DFT results

Q: What does MACE-MPA-0 (machine-learned potential) give for AlGa2InO6 [R3] (+3% uniaxial strain along [1-100])?
A: The cell volume per atom is 11 Å³/atom.

Q: What does rev-vdW-DF2 give for GeSe2Sn [Pmc21] (+0.5% biaxial strain in the (001) plane)?
A: The a-axis length is 4.052 Å, the lattice constant b is 4.468 Å, the unit-cell parameter c is 11.31 Å, the ρ is 5.663 g/cm³, the ⟨dNN⟩ is 2.638 Å and the shortest center-to-vertex distance in the Sn coordination polyhedron is 2.805 Å.

Q: What does GFN1-xTB (tight binding) give for As3In4P [R3m]?
A: The bulk modulus is 56 GPa.

Task: estimate the MACE-MPA-0 (machine-learned potential) result for SnPbGe2 [P-4m2].
Answer: enthalpy of formation 0.1 eV/atom

Q: What does GFN1-xTB (tight binding) give for AlAsIn3P3 [P3m1] (-0.75% uniaxial strain along [0001])?
A: The cell volume per atom is 25 Å³/atom.

Task: estimate the GGA-PBE result for BiRh2SbZr2 [R3m] (+1.5% uniaxial strain along [0001]).
Answer: E_strain 2.083 meV/atom and σ (uniaxial, tension positive) 2.153 GPa

Task: estimate the SevenNet-l3i5 (machine-learned potential) result for CNbW [P3m1].
Answer: cell volume per atom 14 Å³/atom

Task: estimate the SevenNet-l3i5+D3(BJ) (machine-learned potential) result for Al3NP2 [P3m1] (+3% biaxial strain in the (0001) plane, other dimensions held).
Answer: E_strain 16.88 meV/atom and average in-plane stress (tensile positive) 5.443 GPa

Q: What does B3PW91 give for SSeSn [P2/m] (+2% uniaxial strain along [001])?
A: The computed electronic band gap is 1.7 eV.
Measurements on SSeSn (alloy, P-3m1) find a band gap of 1.59 eV (nanostructure, diffuse reflectance).

Q: What does GGA-PBEsol give for CoRh3 [Cmmm] (on the lattice of CoCu3)?
A: The ⟨dNN⟩ is 2.390 Å and the ⟨dNN⟩ (Rh site, 14-fold coordination) is 2.618 Å.

Q: What does PBE+D3(BJ) give for Ag2CdSe4Si [I-4]?
A: The cell volume per atom is 26 Å³/atom.

Task: estimate the PBEsol+D3(BJ) result for GaO3Sc [R32] (at 4 GPa) (remark: doubtful).
Answer: harmonic mean of the directional hole effective masses 2.416 m₀

Task: estimate the GGA-PBEsol result for potassium disilicate [I41/a] (-2% biaxial strain in the (110) plane).
Answer: cell volume per atom 16 Å³/atom
Measurements on unstrained K2Si2O5 (Cc) find a volume of 15.15 Å³/atom (150 K, diffraction).

Q: What does rVV10 give for BrPSn [P3m1] (at 1 GPa) (remark: without LO-TO splitting)?
A: The highest phonon wavenumber at q = 0 (without LO–TO splitting) is 294 1/cm.

Task: estimate the GGA-PBE result for La4O9Y2 [C2/m] (-0.8% biaxial strain in the (001) plane).
Answer: a-axis length 13.79 Å, lattice constant b 3.834 Å, unit-cell parameter c 9.125 Å, ρ 6.194 g/cm³, ⟨dNN⟩ 2.331 Å and shortest center-to-vertex distance in the La coordination polyhedron 2.342 Å

Task: estimate the GGA-PBEsol result for CrF6Zn [R-3] (on the lattice of ZnPtF6).
Answer: ⟨dNN⟩ 1.859 Å and ⟨dNN⟩ (Cr site, 6-fold coordination) 1.835 Å

Q: What does GGA-PBE give for SbF3 [Pm-3m]?
A: The minimum optical phonon frequency ω_min at the Γ point (imaginary modes negative) is -252.0 1/cm.

Task: estimate the GGA-PBE result for BST50 [Amm2] (+3% biaxial strain in the (001) plane).
Answer: longest Ba bond length in the first coordination shell 2.977 Å and strain perpendicular to the (001) plane -1.353 %

Task: estimate the GGA-PBE result for Al4AsP2Sb [R3m].
Answer: harmonic mean of the directional hole effective masses 0.273 m₀, modulus of rigidity (Hill average) 39.21 GPa, Hill-averaged Young's modulus 98.54 GPa, c11 125.9 GPa and c12 40.45 GPa

Q: What does GGA-PBE give for cesium titanium trichloride [P63/mmc] (-0.5% biaxial strain in the (0001) plane)?
A: The cell volume per atom is 28 Å³/atom.

Q: What does PET-OMAD-S (machine-learned potential) give for Cd7SeTe6 [R-3m]?
A: The modulus of rigidity (Hill average) is 21.82 GPa, the Hill-averaged Young's modulus is 57.68 GPa, the c11 is 81.66 GPa, the c12 is 37.63 GPa, the c13 is 43.74 GPa and the c33 is 72.66 GPa.

Task: estimate the GGA-PBEsol result for AlAs3In2 [P3m1].
Answer: elastic Debye temperature θD 272.5 K

Task: estimate the PBE0 result for Mg5O6Zn [C2/m] (-3% biaxial strain in the (001) plane).
Answer: computed minimum direct band gap 6.428 eV

Q: What does GGA-PBEsol give for Co8PdRu [P2/m] (-3% biaxial strain in the (010) plane) (remark: doubtful)?
A: The E_strain is 28.53 meV/atom.

Task: estimate the WC result for HgSSeZn [Pmm2] (remark: doubtful: it includes the strain energy of another functional's geometry).
Answer: enthalpy of formation -0.4 eV/atom

Task: estimate the GGA-PBEsol result for GeSi6C7 [R3m] (+1% uniaxial strain along [11-20]).
Answer: computed minimum direct band gap 2.982 eV

Task: estimate the rSCAN result for WMoN2 [Pmm2] (remark: doubtful: it includes the strain energy of another functional's geometry).
Answer: enthalpy of formation -0.4 eV/atom

Task: estimate the SCAN result for GeN8Si5 [R-3m] (-1% biaxial strain in the (0001) plane).
Answer: computed electronic band gap 3.1 eV

Q: What does GGA-PBEsol give for CSn2 [Imma]?
A: The cell volume per atom is 20 Å³/atom.

Task: estimate the HSE06 result for Bi4BrNO4 [C2/m].
Answer: computed electronic band gap 1.2 eV

Q: What does PBEsol+D3(BJ) give for clinoenstatite-type magnesium metagermanate (at 3 GPa)?
A: The harmonic mean of the directional hole effective masses is 1.880 m₀.

Task: estimate the GGA-PBE result for MgO4Zn3 [Cm] (+1.2% biaxial strain in the (100) plane).
Answer: computed electronic band gap 1.4 eV
In experiments on Mg0.25Zn0.75O (alloy, wurtzite, P63mc), the band gap is 3.8 eV (film, 300 K, optical absorption).